DFT results

formula  space group  system  theory  computed minimum direct band gap [eV]  observed
Ga2Sn2S5  Pna21  -  r2SCAN+D4  2.05  -
Pb7Bi4Se13  C2/m, no. 12  -  HSEsol  0.85  band gap = 0.23 eV (diffuse reflectance)
Ca10Ge16B6O51  Pba2, no. 32  -  r2SCANh  4.88  -
KSbSe2  P-1  on the r2SCAN+rVV10 structure  an optimally tuned hybrid with spin-orbit coupling  2.43  -
AlVTe2O8  P21/c  on the r2SCAN+rVV10 structure  DD-RSH-CAM with spin-orbit coupling  5.10  band gap = 2.9 eV (UV-vis diffuse reflectance)
Cs2Hg3I8  Cm, no. 8  on the r2SCAN+rVV10 structure  evGW0  3.53  -
La2MgTiO6  P21/c  -  PBE0  5.77  -
Rb(H2SeO3)(HSeO3)  P212121  on the r2SCAN structure  CAM-B3LYP  8.90  optical gap = 4.84 eV (single crystal, 293 K, optical absorption edge)